Simulation summary

Measurements on CuPd (Pm-3m) find a = 2.99 Å (CsCl type). At the DFT-PBEsol level, CsCl-type CuPd shows a lattice parameter a of 2.962 Å, a density of 10.86 g/cm^3 and an average distance from each atom to its closest neighbor of 2.565 Å.
At the DFT (LDA) level, Al2RuNi [P4/mmm] shows a C13 of 139.0 GPa, a C33 of 356.2 GPa, a C44 of 125.3 GPa, a Poisson's ratio from the Hill-averaged bulk and shear moduli of 0.264, a polycrystalline P-wave velocity of 7.082 km s⁻¹ and a S-wave velocity of the polycrystalline material of 4.013 km s⁻¹.
At the PET-OMAD-S (machine-learned potential) level, HfRh3 [Pm-3m] shows a compression modulus of 222 GPa.
According to DFT-PBEsol, Bi3La4Sb [Pm-3m] has a Hill-averaged shear modulus GH of 28.93 GPa, an aggregate Young's modulus Y (VRH) of 73.66 GPa, a max. Γ phonon freq. (computed cell) of 125.9 1/cm, an excess enthalpy over a mechanical mixture of Fm-3m LaSb and Fm-3m LaBi of 2.328 meV/atom, a Poisson's ratio from the Hill-averaged bulk and shear moduli of 0.273 and a polycrystalline P-wave velocity of 3.448 km s⁻¹.
According to PET-OMat-S (machine-learned potential), ZnGeN2 [R-3m] (-2.4% biaxial strain parallel to (0001)) has a strain-induced change in total energy of 18.75 meV/atom and a mean in-plane normal stress in the tension-positive convention of -13.34 GPa.
According to DFT-PBEsol, WZrN [P3m1] (in the unit cell of TiWN) has a mean density of states in a window of roughly ±0.2 eV centred on EF of 0.307 states/eV per atom, an avg. Fermi velocity vF of 6.783 10⁵ m/s, a ħω_p (directional average) of 5.798 eV, a Drude ħω_p (ab-plane component) of 5.439 eV, a Drude plasma frequency for light polarized along c of 6.455 eV and an orientation-averaged ρλ product of 10.75 10⁻¹⁶ Ω m².
According to PET-OMat-S (machine-learned potential), α-NiS [P63/mmc] has a Hill-averaged shear modulus GH of 17.52 GPa, an aggregate Young's modulus Y (VRH) of 50.29 GPa, a C11 of 163.1 GPa, a C12 of 116.8 GPa, a C13 of 106.8 GPa and a C33 of 177.1 GPa.
At the DFT-PBEsol level, CaCu5-type Cu5Y (remark: without LO-TO splitting) shows a maximum zone-center phonon frequency (no LO-TO splitting) of 282 1/cm.
At the DFT (r2SCAN) level, HfSiC2 [P3m1] shows a volume per atom of 13.1 Å3/atom.
According to DFT-PBEsol, ZnBeS2 [P-4m2] (uniaxial [001] strain of -3.6%, laterally clamped) has an average distance from each atom to its closest neighbor of 2.142 Å, a d_min(Zn–first shell) of 2.266 Å and a first-shell Zn bond distance (max.) of 2.266 Å.
According to DFT (r2SCAN), Nb2SC MAX phase [P63/mmc] has a mean density of states in a window of roughly ±0.2 eV centred on EF of 0.421 states/eV per atom.
Experiment gives RbLaS2 (R-3m) a = 4.292, c = 22.89 Å (Guinier powder diffraction). According to DFT-PBEsol, RbLaS2 [R-3m] has a lattice parameter a of 4.266 Å, a length of lattice vector c of 22.64 Å, a density of 4.028 g/cm^3 and an average distance from each atom to its closest neighbor of 3.001 Å.
Experiment gives Pt (Fm-3m) a shear modulus of 62 GPa, a Young's modulus of 170 GPa (fcc), a C11 of 346.7 GPa (cubic, single crystal), a C12 of 250.7 GPa (fcc, 298 K) and a C44 of 76.5 GPa (fcc). According to DFT-PBEsol, face-centered cubic Pt has a mean density of states in a window of roughly ±0.4 eV centred on EF of 1.494 states/eV per atom, a Hill-averaged shear modulus GH of 66.06 GPa, an aggregate Young's modulus Y (VRH) of 184.2 GPa, a C11 of 360.3 GPa, a C12 of 254.8 GPa and a C44 of 76.83 GPa.
At the DFT-PBE level, ScAlN2 [P-4m2] (+1.5% biaxial strain in the (100) plane, other dimensions held) shows a reciprocal of the direction-averaged inverse hole effective mass of 1.979 m₀, a strain-induced change in total energy of 6.619 meV/atom and a mean in-plane normal stress in the tension-positive convention of 5.428 GPa.
In experiments on BP (F-43m) at ambient pressure, the shear modulus is 157 GPa (polycrystal, derived from nanoindentation modulus and X-ray bulk modulus) and the Young's modulus is 324 GPa. At the DFT-PBEsol level, wurtzite BP [P63mc] (external pressure of 4 GPa) shows a reciprocal of the direction-averaged inverse hole effective mass of 0.365 m₀, a Hill-averaged shear modulus GH of 168.5 GPa, an aggregate Young's modulus Y (VRH) of 387.7 GPa, a C11 of 436.0 GPa and a C12 of 75.06 GPa.
At the rSCAN level, δ-TiH2 [Fm-3m] shows a mean density of states in a window of roughly ±0.2 eV centred on EF of 0.546 states/eV per atom and an avg. Fermi velocity vF of 1.988 10⁵ m/s.
At the DFT-PBEsol level, W2GeSi [P-6m2] shows a lowest optical phonon frequency at Γ (imaginary shown as negative) of 145.2 1/cm, a phonon resistivity ρph perpendicular to c at T = 300 K of 20.53 micro-ohm cm, a c-axis resistivity due to electron-phonon scattering at 300 K of 8.711 micro-ohm cm, an electron-phonon coupling constant λ of 0.194 and an electron mean free path at 300 K of 14.90 nm.
At the DFT-PBEsol level, TiWCo6 [P-6m2] (remark: without LO-TO splitting) shows a maximum zone-center phonon frequency (no LO-TO splitting) of 319 1/cm.
Experiment gives unstrained BAs (zinc blende, F-43m) a smallest direct gap of 4.12 eV (300 K, spectroscopic ellipsometry). According to PBE0@PBE, cubic BAs (+1.5% biaxial strain parallel to (001)) has a theoretical minimum direct band gap of 4.477 eV.
Experimentally, KBr (Fm-3m) has a shear modulus of 7.86 GPa (rock salt, 300 K, Hill average of single-crystal constants, ultrasonic pulse), a Young's modulus of 27 GPa, a C11 of 40.9 GPa (3 K, ultrasonic pulse-echo overlap), a C12 of 5.6 GPa (single crystal, 298 K, adiabatic) and a C44 of 5.1 GPa (rock-salt, single crystal, 293 K). At the DFT-PBEsol level, NaCl-type KBr shows a reciprocal of the direction-averaged inverse hole effective mass of 1.265 m₀, a Hill-averaged shear modulus GH of 8.16 GPa, an aggregate Young's modulus Y (VRH) of 20.83 GPa, a C11 of 36.99 GPa, a C12 of 4.81 GPa and a C44 of 4.98 GPa.
Experiment gives SiC (3C (zinc blende), F-43m) at ambient pressure a highest zone-centre phonon of 797.5 cm⁻¹ (292 K, FTIR reflectance). At the DFT-PBEsol level, beta-SiC (external pressure of 2 GPa) (remark: without LO-TO splitting) shows a maximum zone-center phonon frequency (no LO-TO splitting) of 797 1/cm.
According to DFT-PBEsol, InAl2SbAs2 [I-4m2] has a density of 4.567 g/cm^3, an average distance from each atom to its closest neighbor of 2.543 Å, a lattice parameter a of 4.227 Å, a length of lattice vector c of 17.93 Å and an average of the 4 shortest interatomic distances from the Sb site of 2.640 Å.
According to DFT-PBEsol, Sc2CuAu [P4/mmm] (remark: doubtful: the cell and its end members may not have kept one structure) has an excess enthalpy over a mechanical mixture of Pm-3m ScAu and Pm-3m ScCu of 2.343 meV/atom.
At the DFT (r2SCAN) level, Mo2WTa [Fm-3m] shows a lowest optical phonon frequency at Γ (imaginary shown as negative) of 165.6 1/cm, an electron-phonon coupling constant λ of 0.241 and an electron mean free path at 300 K of 18.54 nm.
At the MACE-MPA-0 (machine-learned potential) level, W3Ni [Pm-3m] shows a volume per atom of 14.6 Å3/atom.
According to LDA (VWN), Ti2CGe MAX phase [P63/mmc] (+1.5% uniaxial strain along [0001], other dimensions held) has a mean density of states in a window of roughly ±0.2 eV centred on EF of 0.402 states/eV per atom.
At the PW91 level, PbMgSe2 [R-3m] shows a theoretical minimum direct band gap of 0.915 eV.
According to DFT-PBEsol, AlGa2As3 [I-4m2] has a polycrystalline P-wave velocity of 5.148 km s⁻¹, a S-wave velocity of the polycrystalline material of 2.967 km s⁻¹ and a ΘD (elastic) of 345.9 K.
According to MACE-MPA-0 (machine-learned potential), Zr2VCN2 [I4mm] has a volume per atom of 11.6 Å3/atom.
Measurements on CsCl (Pm-3m) find a longitudinal speed of sound of 2.809 km/s (CsCl type, 298 K, Hill average from single-crystal constants, ultrasonic pulse), a transverse speed of sound of 1.586 km/s (CsCl type, 298 K, Hill average from single-crystal constants, ultrasonic pulse) and a Debye temperature of 159 K (from elastic constants). At the PET-OMAD-S (machine-learned potential) level, B2 CsCl shows a polycrystalline P-wave velocity of 2.774 km s⁻¹, a S-wave velocity of the polycrystalline material of 1.589 km s⁻¹ and a ΘD (elastic) of 163.0 K.
In experiments on unstrained SrS (Fm-3m), the band gap is 4.1 eV (298 K). According to r2SCANh, NaCl-type SrS (+4.5% shear deformation between [001] and [110]) has a theoretical energy gap of 3.33 eV.
In experiments on CoAl (Pm-3m) at ambient pressure, the bulk modulus is 162 GPa. According to DFT-PBEsol, B2 CoAl [Pm-3m] (at 6 GPa) has a compression modulus of 220 GPa.